{"compound": "spinel ZnSc2S4", "method": "B3LYP", "calculated band gap [eV]": 2.01, "measured": "band gap = 2.07 eV (powder, diffuse reflectance)"}
{"compound": "RbAg2SbS4", "space_group": "P3221, No. 154", "method": "r2SCAN, corrected for spin-orbit coupling", "calculated band gap [eV]": 1.05}
{"compound": "CoF2", "space_group": "P42/mnm, No. 136", "method": "HSEsol", "calculated band gap [eV]": 4.73}
{"compound": "tetragonal SrMoO4", "system": "on the r2SCAN structure", "method": "HISS", "calculated band gap [eV]": 5.97}
{"compound": "Na3MoO4Cl", "space_group": "P4/nmm", "system": "on the r2SCAN structure", "method": "B3LYP", "calculated band gap [eV]": 6.18}
{"compound": "SrBi2O6", "space_group": "P-31m, No. 162", "system": "on the r2SCAN structure", "method": "G₀W₀@PBE", "calculated band gap [eV]": 2.85, "measured": "optical gap = 1.93 eV (diffuse reflectance)"}
{"compound": "scheelite-type CaWO4", "system": "on the r2SCAN structure", "method": "evGW0", "calculated band gap [eV]": 6.89}
{"compound": "CsCdAuS2", "space_group": "Cmme, No. 67", "method": "revPBE+D3", "calculated band gap [eV]": 2.25, "measured": "CsCdAuS2 (orthorhombic): band gap = 3.06 eV"}
{"compound": "Pb3Bi2S6", "space_group": "Cmcm, No. 63", "method": "PBE0", "remark": "it relaxed far from the starting structure", "calculated band gap [eV]": 1.80}
{"compound": "CsB3O5", "space_group": "P212121", "method": "PBE0", "calculated band gap [eV]": 7.79, "measured": "optical gap = 7.42 eV (absorption edge)"}
{"compound": "cubic pyrochlore Cd2Re2O7", "method": "PBE0", "calculated band gap [eV]": 0.00, "measured": "band gap = 0 eV (pyrochlore, a metal, no gap)"}
{"compound": "KCu4AsS4", "space_group": "P21, No. 4", "system": "on the r2SCAN structure", "method": "CAM-B3LYP", "calculated band gap [eV]": 5.02}
{"compound": "CeMoO4Cl", "space_group": "Pc", "method": "PBE0", "calculated band gap [eV]": 3.76}
{"compound": "calcite-type VBO3", "system": "on the r2SCAN+U structure", "method": "mBJ", "calculated band gap [eV]": 3.01}
{"compound": "Na2In2GeSe6", "space_group": "Cc, No. 9", "system": "on the r2SCAN+rVV10 structure", "method": "r2SCANh", "calculated band gap [eV]": 2.41, "measured": "band gap = 2.47 eV (monoclinic)"}
{"compound": "zinc-blende AlAs", "space_group": "F-43m, No. 216", "method": "HSE06+D3", "calculated band gap [eV]": 2.04, "measured": "band gap = 2.2 eV (0 K)"}